Computed values

We ran MACE-MPA-0 (machine-learned potential) on a 2D form of ZrSnS$_{4}$ (-1% uniaxial strain in its plane, at right angles to a shortest lattice vector) and found that its total energy per atom referenced to zero strain is 0.801 meV/atom and its uniaxial stress (tension positive) is -0.649 N/m.

Experiment gives Si0.5Ge0.5 (diamond-type random alloy, Fd-3m) a highest zone-centre phonon of 490 cm⁻¹ (film, 300 K, Raman scattering). We ran GGA-PBEsol on SiGe (P3m1) (+2% biaxial strain in the (10-10) plane) (remark: without LO-TO splitting) and found that its ω$_{max}$(Γ) is 467 1/cm.

We ran SCAN on TaCd$_{3}$ (Pm$\bar{3}$m) (-0.5% biaxial strain in the (001) plane) and found that its density of electronic states g(E) within roughly 0.2 eV on either side of the Fermi level is 0.340 states/eV per atom and its average Fermi velocity is 5.734 10⁵ m/s.

When MnFeCo$_{3}$Ni$_{3}$ (P4mm) is calculated with GGA-PBEsol, the lattice parameter a is 3.483 angstrom, the unit cell dimension c is 6.959 angstrom, the D$_{calc}$ is 9.118 g/cm³ and the mean nearest-neighbour distance is 2.446 angstrom.

In experiments on unstrained BiSb (R-3m), the density is 8.392 g/cm³ (284.15 K, specific gravity of Bi-Sb alloy). When BiSb (R3m) (+4.5% biaxial strain in the (11-20) plane) is calculated with GGA-PBEsol, the lattice parameter a is 4.557 angstrom, the unit cell dimension c is 11.88 angstrom, the D$_{calc}$ is 8.000 g/cm³, the mean nearest-neighbour distance is 3.014 angstrom, the min. Sb–1NN distance is 3.014 angstrom and the maximum distance from Sb to its first-shell neighbors is 3.652 angstrom.

When SnSiO4 (Cmmm) (+2% biaxial strain in the (001) plane, other dimensions held) is calculated with HSE06@PBE, the calculated band gap E$_{g}$ is 3.5 eV.

When ZrTaWSi$_{6}$ (P2) (-0.75% uniaxial strain along [010]) is calculated with GGA-PBEsol, the lattice parameter a is 4.769 angstrom, the lattice parameter b is 6.534 angstrom, the unit cell dimension c is 4.792 angstrom, the D$_{calc}$ is 7.968 g/cm³, the mean nearest-neighbour distance is 2.545 angstrom and the min. W–1NN distance is 2.553 angstrom.

We ran SevenNet-0 (machine-learned potential) on NaLaRu$_{2}$O$_{6}$ (I$\bar{4}$2m) (-0.8% biaxial strain in the (001) plane) and found that its total energy per atom referenced to zero strain is 0.863 meV/atom and its mean in-plane stress (negative in compression) is -1.439 GPa.

In experiments on PdMnSb (F-43m), the ordered moment is 3.95 μB (for Mn, XMCD sum rules). When half-Heusler PdMnSb is calculated with GGA-PBEsol, the density of electronic states g(E) within roughly 0.2 eV on either side of the Fermi level is 0.274 states/eV per atom, the average Fermi velocity is 7.928 10⁵ m/s, the DOS spin polarization near E$_{F}$ is 62.36 %, the highest spin magnetic moment among all atomic sites is 3.847 Bohr magnetons, the ħω_p (directional average) is 5.097 eV and the (ρλ)_avg over directions is 16.43 10⁻¹⁶ Ω m².

Measurements on unstrained Cu2HgGeS4 (high-temperature orthorhombic, Pmn21) find a band gap of 1.6 eV. We ran HSE03 on stannite-type Cu$_{2}$HgGeS$_{4}$ (+2.25% biaxial strain in the (001) plane) and found that its calculated band gap E$_{g}$ is 0.7 eV.

We ran GGA-PBE on Ba3HfZr2O9 (Cmmm) (+1% biaxial strain in the (001) plane, other dimensions held) and found that its mean nearest-neighbour distance is 2.295 angstrom, its min. O–1NN distance is 2.112 angstrom and its maximum distance from O to its first-shell neighbors is 2.144 angstrom.

We ran PET-OMat-S+D3(BJ) (machine-learned potential) on CdZnS$_{2}$ (P3m1) (+2.4% biaxial strain in the (0001) plane, other dimensions held) and found that its total energy per atom referenced to zero strain is 10.70 meV/atom and its mean in-plane stress (negative in compression) is 3.059 GPa.

In experiments on unstrained Ba3GeO5 (tetragonal), the density is 5.79 g/cm³. When Ba3GeO5 (I4/mcm) (+1% biaxial strain in the (001) plane) is calculated with GGA-PBE, the lattice parameter a is 7.484 angstrom, the unit cell dimension c is 11.64 angstrom, the D$_{calc}$ is 5.755 g/cm³, the mean nearest-neighbour distance is 2.208 angstrom, the min. Ba–1NN distance is 2.654 angstrom and the maximum distance from Ba to its first-shell neighbors is 3.113 angstrom.

When BaSrTi$_{2}$O$_{6}$ (Fm$\bar{3}$m) (+0.5% uniaxial strain along [110]) is calculated with rigid-ion Morse (force field), the V/N is 12 Å³/atom.

We ran SevenNet-0 (machine-learned potential) on PtPd$_{7}$Si$_{4}$ (Pmm2) (remark: without LO-TO splitting) and found that its ω$_{max}$(Γ) is 332 1/cm.

We ran PET-OMAD-S (machine-learned potential) on Ti$_{8}$C$_{5}$ (R$\bar{3}$m) (+1.5% biaxial strain in the (0001) plane) and found that its V/N is 12 Å³/atom.

When NbV$_{3}$Si$_{3}$Ge (Pm) is calculated with GGA-PBEsol, the formation energy per atom is -0.3 eV/atom.

When BeCdSi2P4 (I-4) (at 16 GPa) is calculated with DFT-LDA, the calculated smallest direct gap is 1.161 eV.

When Cd$_{3}$Mg$_{3}$S$_{5}$Te (P3m1) is calculated with GGA-PBEsol, the formation energy per atom is -0.9 eV/atom.

We ran GGA-PBEsol on chalcopyrite CuAlTe$_{2}$ (-1.2% uniaxial strain along [110]) and found that its V/N is 27 Å³/atom.

When InAl$_{4}$P$_{3}$As$_{2}$ (R3m) (+2.4% biaxial strain in the (0001) plane) is calculated with GFN1-xTB (tight binding), the V/N is 23 Å³/atom.

When Cu$_{2}$CdSnO$_{4}$ (C2/m) (-1.5% biaxial strain in the (001) plane) is calculated with HSEsol, the calculated smallest direct gap is 1.895 eV.

When Mg2AsCl (R3m) (-3% biaxial strain in the (0001) plane) is calculated with GGA-PBEsol, the relative change in the (0001) interplanar spacing is 4.264 %.

When Ta2W3Ge5Si5 (Cm) is calculated with DFT-LDA, the density of electronic states g(E) within roughly 0.4 eV on either side of the Fermi level is 0.250 states/eV per atom.